formula; space group; case; expt.; theory; average volume per atom [A^3/atom]
MgTi2O4; Cmcm, orthorhombic; -3% (001) biaxial strain; -; PBEsol; 9.3
Cu3Se2; R32, rhombohedral; -; Cu3Se2 (P-421m): volume = 17.56 Å³/atom (diffraction); SCAN+rVV10; 16.3